{"formula": "WMo₃S₈", "sg": "Pmm2, orthorhombic", "case": "neutral Moᵢ center, 24-atom cell, μi = μi(pure element)", "xc": "PET-OMat-S (machine-learned potential)", "remark": "doubtful: it includes the strain energy of another functional's geometry", "formation energy [eV]": 1.68}
{"formula": "In₃GaP₄(010) surface", "sg": "Cm, monoclinic", "case": "10.2 Å thick film", "xc": "GGA-PBEsol", "ionization potential [eV]": 5.31}
{"formula": "PbCd₅Se₂S₃Te", "sg": "Cm, monoclinic", "xc": "SCAN", "calculated band gap [eV]": 0.97}
{"formula": "PdPtTe₂", "sg": "Pm, monoclinic", "case": "Al_Pt center (site 2 of 3), 25% Al doping", "xc": "GGA-PBEsol", "density of states within about 0.4 eV of the Fermi level [states/eV per atom]": 0.293}
{"formula": "RuNiGe2", "sg": "Pmn21", "case": "(010) surface, 17.0 Å film", "xc": "GGA-PBE", "work function [eV]": 4.49}
{"formula": "cubic BAs", "xc": "GGA-PBE", "formation energy [eV/atom]": 0.00}
{"formula": "Pb₂SnSSe₂(112̄0) surface", "sg": "P3m1, trigonal", "case": "6.5 Å thick film", "xc": "PET-MAD-S 1.6 (machine-learned potential)", "surface energy [J/m2]": 0.47}
{"formula": "Al₃PAs₂(100) surface", "sg": "I4̄m2, tetragonal", "case": "3.9 Å thick film", "xc": "LDA", "remark": "doubtful", "distance between the film's outermost nuclei [Å]": 2.636}
{"formula": "cubic BaSnO₃", "sg": "Pm3̄m, cubic", "case": "Fe_Sn center, 25% Fe doping", "xc": "PBE+U", "remark": "doubtful: the moment doesn't fit the electron count, so bands are partly filled on this k-mesh", "net spin moment of the cell [μB]": 4.29, "largest spin moment on one atom [μB]": 3.964}
{"formula": "Ti4VCN4", "sg": "Immm", "case": "(001) surface, 14.9 Å film", "xc": "r²SCAN", "work function [eV]": 3.22}
{"formula": "Ti₄PdPt₃Si₄", "sg": "P4̄3m, cubic", "xc": "r²SCAN", "hole mass (harmonic mean over directions) [m_e]": 0.741}
{"formula": "Co", "case": "(0001) slab, t ≈ 12 Å, outermost Co atoms replaced with Cu", "xc": "GGA-PBE", "mean distance to the nearest neighbour [Å]": 2.452, "height between the outermost atoms [Å]": 10.21, "distance from a replaced site to the nearest atom of the rest of the film [Å]": 2.565}
{"formula": "ilmenite-type NaNbO₃(101̄1) surface", "case": "8.9 Å thick film", "xc": "r²SCAN", "remark": "doubtful: it includes the strain energy of another functional's geometry", "surface energy [J/m2]": 0.73}
{"formula": "ZrMoN2", "sg": "P-6m2", "case": "(11-20) surface, 6.0 Å film", "xc": "GGA-PBE", "surface energy [J/m2]": 1.57}
{"formula": "Pb₂TeSe", "sg": "P4/mmm, tetragonal", "xc": "rev-vdW-DF2", "shear modulus (Hill average) [GPa]": 26.09, "Young's modulus (Hill average) [GPa]": 65.66, "energy of mixing from PbSe and PbTe in the Fm-3m structure [meV/atom]": 32.42, "Poisson's ratio (Hill average)": 0.258}
{"formula": "ThTe₂I₂", "sg": "C2/m, monoclinic", "case": "2D sheet, 3-layer slab", "xc": "rVV10", "electron affinity [eV]": 4.74}
{"formula": "trigonal Te", "sg": "P3121", "case": "(10-11) surface, 12.6 Å film", "xc": "HSE03", "remark": "doubtful: the cells may differ in a second way, such as a distortion that only some of them made, so their differences needn't come from the stated change", "work function [eV]": 4.84, "lab value": "Te (P3121): work function = 4.7 eV (polycrystal, preferred literature value)"}
{"formula": "In₂Ga₄SeS₅", "sg": "Cm, monoclinic", "case": "2D sheet, 2-layer slab", "xc": "PBEsol+D3(BJ)", "remark": "doubtful", "electron affinity [eV]": 4.31}
{"formula": "TiNbB₄", "sg": "P6/mmm, hexagonal", "case": "S_B center, 1 out of 16", "xc": "r²SCAN", "density of states within about 0.4 eV of the Fermi level [states/eV per atom]": 0.337}
{"formula": "Mg3ZnS4", "sg": "P-6m2", "xc": "PBE+D3(BJ)", "calculated band gap [eV]": 1.75}
{"formula": "Fe", "sg": "Fm3̄m, cubic", "xc": "PW91", "remark": "doubtful", "volume [Å³/atom]": 10.3, "lab value": "volume = 11.58 Å³/atom (diffraction)"}
{"formula": "FeB4", "sg": "Pnnm", "case": "Mn substituting for Fe, 1 in 8", "xc": "GGA-PBE", "lattice constant a [Å]": 4.525, "lattice constant b [Å]": 5.284, "lattice constant c [Å]": 3.007, "mean distance from the doped site to its 12 nearest neighbours [Å]": 2.139, "change in volume per atom [%]": 0.168}
{"formula": "In₂S₂Se(100) surface", "sg": "C2, monoclinic", "case": "14.8 Å thick film", "xc": "GGA-PBE", "electron affinity [eV]": 5.40}
{"formula": "Hf2Ni2Al", "sg": "P4/mbm", "case": "(100) surface, 10.5 Å film", "xc": "GGA-PBE", "work function [eV]": 3.76}